Computed values

r2SCAN run on TlTcF6 (thallium technetium fluoride) (R-3m) finished: on-site magnetic moment m_Tc = 1.12 μ_B, on-site magnetic moment m_F = 0.05 μ_B
r2SCAN+rVV10 run on C7H10NO5P (P-1) finished: occupation n_2p per C atom = 2.7, barycentre of the filled part of the C 2p band referenced to the valence band edge E_v = -4.38 eV, occupation n_1s per H atom = 0.6, barycentre of the filled part of the H 1s band referenced to the valence band edge E_v = -5.77 eV, occupation n_3p per P atom = 1.5, barycentre of the filled part of the P 3p band referenced to the valence band edge E_v = -5.28 eV
r2SCAN+rVV10 run on TlNa3At4 (Cmmm) finished: average volume per atom = 38 A^3/atom
r2SCAN run on Ti3CO2 (Fddd) finished: intensity reflection coefficient at 450 nm = 57 %, intensity reflection coefficient at 550 nm = 68 %, intensity reflection coefficient at 633 nm = 70 %, intensity reflection coefficient at 650 nm = 71 %
HSE06 run on RbPaCl5 (C2/c) finished: computed direct band gap = 3.29 eV
r2SCAN run on CaRhSi2 (Pnma) finished: nearest-neighbour Rh–Si distance = 2.34 Å, nearest-neighbour Ca–Si distance = 3.02 Å
r2SCAN run on TiTaAuC (titanium tantalum gold carbide) (R3m) finished: nearest-neighbour Ti–C distance = 2.14 Å, nearest-neighbour Ta–C distance = 2.15 Å, nearest-neighbour Ti–Au distance = 2.86 Å
r2SCAN run on ThGeN (P2_1/m) finished: visible light transmittance of a 10 nm film = 42 %, spectral width of the indefinite-permittivity range = 0.60 eV, absorptive part ε_2 of the interband dielectric function averaged from 800 to 2500 nm = 1.7
r2SCAN run on Ca2ScRhO6 (P21/c) finished: on-site magnetic moment m_Rh = 0.91 μ_B
r2SCAN+U run on WSb3P6O24 (R3) finished: elastic stiffness constant C11 = 81.0 GPa, elastic stiffness constant C12 = 29.4 GPa, elastic stiffness constant C13 = 54.9 GPa, elastic stiffness constant C33 = 98.6 GPa, elastic stiffness constant C44 = 42.4 GPa, elastic stiffness constant C14 = -6.2 GPa
r2SCAN run on LuNi4Sn (F-43m) finished: average volume per atom = 14 A^3/atom; vs observed: volume 14.18 Å³/atom (diffraction)
r2SCAN run on intermetallic Zr3Ru (P4/mmm) finished: C_abs/V of a small sphere in water (400–700 nm) = 12 μm²/μm³, C_abs/V of a small sphere in water (700–1350 nm) = 5.2 μm²/μm³
r2SCAN run on Mg5Ni9P7 (magnesium nickel phosphide) (P-6) finished: mean atoms-in-molecules (AIM) basin volume for Mg = 5.3 Å^3, mean atoms-in-molecules (AIM) basin volume for Ni = 12.4 Å^3, mean atoms-in-molecules (AIM) basin volume for P = 18.6 Å^3
r2SCAN run on DyCu(TeO3)2Cl (P21/c) finished: splitting between the top valence band and the next same-spin band = 0.00 eV
r2SCAN+rVV10 run on Rb4ZrS4 (P42/nmc) finished: occupation n_4p per Rb atom = 6.0, barycentre of the filled part of the Rb 4p band referenced to the valence band edge E_v = -10.09 eV, occupation n_4d per Zr atom = 2.8, occupation n_3p per S atom = 5.0, barycentre of the filled part of the S 3p band referenced to the valence band edge E_v = -0.93 eV
r2SCAN+rVV10 run on NaAsI3 (C2/m) finished: main component V_zz of the EFG tensor at Na = 0.57 ×10²¹ V/m², (V_xx − V_yy)/V_zz at the Na site = 0.22, magnitude of e²qQ/h at the Na site = 1.43 MHz, highest Na NQR frequency = 0.718 MHz, main component V_zz of the EFG tensor at As = -22.6 ×10²¹ V/m², (V_xx − V_yy)/V_zz at the As site = 0.31
r2SCAN run on intermetallic Sc3In2Ga (P4/mmm) finished: mean Bader effective charge Q_B of Sc = 1.29 e, mean Bader effective charge Q_B of In = -1.20 e, mean Bader effective charge Q_B of Ga = -1.47 e
r2SCAN run on Ni7P3 (nickel phosphide) (R-3) finished: formation enthalpy = -0.5 eV per atom
r2SCAN run on BaNi2P2 (barium nickel phosphide) (I4/mmm) finished: spectral width of the indefinite-permittivity range = 0.00 eV, absorptive part ε_2 of the interband dielectric function averaged from 800 to 2500 nm = 14
r2SCAN shifted to the HSE06 gap run on GaCr3TiSe8 (R3m) finished: long-wavelength refractive index = 3.22, high-frequency dielectric constant ε_∞ = 10.4, index of refraction at 589 nm = 3.98, long-wavelength birefringence = 0.010, birefringence at 589 nm = 0.578, direct absorption onset at α = 1 μm⁻¹ = 1.18 eV
r2SCAN+rVV10 run on K2AgSnCl8 (P-1) finished: average volume per atom = 28 A^3/atom
r2SCAN run on intermetallic ScTaCo4 (F-43m) finished: magnetic moment per atom = 0.7 Bohr magnetons per atom
r2SCAN run on Zr6AuSb2 (zirconium gold antimonide) (P-62m) finished: mean Bader effective charge Q_B of Zr = 1.05 e, mean Bader effective charge Q_B of Au = -2.49 e, mean Bader effective charge Q_B of Sb = -1.89 e
r2SCAN+rVV10 run on SnCdSbAs (I2_12_12_1) finished: Pugh's ratio B/G = 2.29, longitudinal sound velocity v_L = 3.72 km s⁻¹, v_t = 1.96 km s⁻¹, Debye sound velocity v_D = 2.19 km s⁻¹, Θ_D = 207 K, minimum lattice thermal conductivity κ_min = 0.43 W/m-K
r2SCAN+rVV10 run on Sr2SnBi4 (P-4m2) finished: average volume per atom = 34 A^3/atom
r2SCAN+U run on AgPu4O12 (silver plutonium oxide) (P-1) finished: occupation n_4d per Ag atom = 9.1, barycentre of the filled part of the Ag 4d band referenced to the valence band edge E_v = -4.67 eV, occupation n_6d per Pu atom = 1.4, barycentre of the filled part of the Pu 6d band referenced to the valence band edge E_v = -4.01 eV, occupation n_5f per Pu atom = 4.9, barycentre of the filled part of the Pu 5f band referenced to the valence band edge E_v = -1.82 eV
r2SCAN run on LiCs2PO4 (Cmc2_1) finished: mean Bader effective charge Q_B of Cs = 0.87 e, mean Bader effective charge Q_B of Li = 0.90 e, mean Bader effective charge Q_B of P = 3.84 e, mean Bader effective charge Q_B of O = -1.62 e
r2SCAN run on intermetallic V2MoAl (Ama2) finished: magnetic moment per atom = 0.2 Bohr magnetons per atom
r2SCAN run on intermetallic La2Ni7Al12 (P-6) finished: plasma frequency = 2.95 eV, rms electron group velocity at E_F = 4.06 ×10⁵ m/s, ρ·λ = 23.8 ×10⁻¹⁶ Ω m², lowest free-carrier plasma energy = 1.80 eV, plasma frequency along the direction where it is highest = 4.43 eV, figure of merit ρλ along the optimal transport axis = 11.1 ×10⁻¹⁶ Ω m²
r2SCAN run on Hg2Rb3Cl2F5 (I4/mmm) finished: average volume per atom = 22 A^3/atom
r2SCAN+U shifted to the HSE06 gap run on Na4Ni5O10 (sodium nickel oxide) (P-1) finished: long-wavelength refractive index = 2.41, high-frequency dielectric constant ε_∞ = 5.80, index of refraction at 589 nm = 2.92, long-wavelength birefringence = 0.488, birefringence at 589 nm = 0.879, direct absorption onset at α = 1 μm⁻¹ = 2.05 eV
r2SCAN run on intermetallic Sr2Pd3GaSn4 (P-4m2) finished: imaginary part of the interband dielectric function at 3 eV = 7.7, imaginary part of the interband dielectric function at 5 eV = 6.2